Calculated properties

At the DFT (r2SCAN) level, LiCa2NTe in #123 shows a mean κ_lat (T = 300 K) of 4.706 W/m-K, a lattice thermal conductivity κ⊥ (normal to c) at 300 K of 5.013 W/m-K, a c-axis phonon thermal conductivity κph at T = 300 K of 4.090 W/m-K and a directionally averaged lattice thermal conductivity at 300 K without isotope scattering of 4.815 W/m-K.
As measured, BaO (Fm-3m) has a thermal conductivity of 3 W/(m K) (300 K, experimental value quoted from Landolt-Börnstein), a thermal conductivity of 2.3 W/(m K) (300 K) and a thermal conductivity of 3 W/(m K) (ceramic, 298 K). According to PET-OMAD-S (machine-learned potential), BaO in P63/mmc has a mean κ_lat (T = 300 K) of 5.525 W/m-K, a lattice thermal conductivity κ⊥ (normal to c) at 300 K of 5.175 W/m-K, a c-axis phonon thermal conductivity κph at T = 300 K of 6.225 W/m-K and a directionally averaged lattice thermal conductivity at 300 K without isotope scattering of 5.539 W/m-K.
According to DFT (r2SCAN), Mg4ZnO5 in #87 has a mean κ_lat (T = 300 K) of 19.80 W/m-K, a lattice thermal conductivity κ⊥ (normal to c) at 300 K of 19.51 W/m-K, a c-axis phonon thermal conductivity κph at T = 300 K of 20.37 W/m-K and a directionally averaged lattice thermal conductivity at 300 K without isotope scattering of 20.47 W/m-K.
At the PET-MAD-S 1.6 (machine-learned potential) level, HfZrO4 in #119 (+1.5% isotropic strain within the (001) plane) shows a mean κ_lat (T = 300 K) of 12.83 W/m-K, a lattice thermal conductivity κ⊥ (normal to c) at 300 K of 15.98 W/m-K, a c-axis phonon thermal conductivity κph at T = 300 K of 6.511 W/m-K and a directionally averaged lattice thermal conductivity at 300 K without isotope scattering of 12.91 W/m-K.